Formula; Symmetry; Case; measured; Functional; Remark; Result
Na2CaNI; P4/mmm; +3% uniaxial strain along [100]; -; PET-OMat-S (machine-learned potential); -; "elastic strain energy 2.714 meV atom⁻¹; uniaxial stress (tension positive) 1.200 GPa"
MgZnSe2; P3m1; -; -; PBEsol0; -; calculated minimum direct energy gap 3.161 eV
NbTi₅C₂N₂; C2; -; -; revTPSS; -; density of states N(E) averaged over approximately EF ± 0.2 eV 0.605 states/eV per atom
InGaNAs; R3m; -3% biaxial strain in the (0001) plane, other dimensions held; -; LDA; -; density of states N(E) averaged over approximately EF ± 0.2 eV 0.117 states/eV per atom
W₂SSeTe₂; P3m1; (0001) in-plane biaxial strain of -3%; -; r2SCAN+D3(BJ); -; lowest zone-centre optic mode frequency (negative when imaginary) 23.46 cm-1
GeSiBi₂Cl₂; Pmm2; -; -; r2SCAN+D3(BJ); doubtful; density of states N(E) averaged over approximately EF ± 0.2 eV 0.303 states/eV per atom
Zr₂TiGeO₈; Cm; (010) in-plane biaxial strain of -3.6%; -; SevenNet-0 (machine-learned potential); -; "elastic strain energy 34.02 meV atom⁻¹; average in-plane stress (tensile positive) -11.76 GPa"
rutile-type zirconia; -; -; ZrO2 (monoclinic, P21/c): smallest direct gap 5.3 eV (electron energy loss spectroscopy); PBE0@PBE; -; calculated minimum direct energy gap 6.327 eV